Au2 Ti1 in I4/mmm, under uniaxial strain of +1.6% in the [100] direction | MACE-MPA-0 (machine-learned potential) | volume 17 Å³/atom [observed: unstrained Au2 Ti1 (I4/mmm): volume = 16.74 Å³/atom (diffraction)]
SrSnF6 in R-3 | SOGGA11 (remark: doubtful) | volume 18 Å³/atom